Computed values

γ′-trinickel aluminide (space group Pm$\bar{3}$m) was studied in DFT (PBE), where its elastic constant C$_{33}$ equals 246 GPa, its elastic constant C$_{44}$ equals 132 GPa and its elastic constant C$_{66}$ equals 132 GPa. Experimentally, it has a C44 of 125 GPa (quoted from Yoo).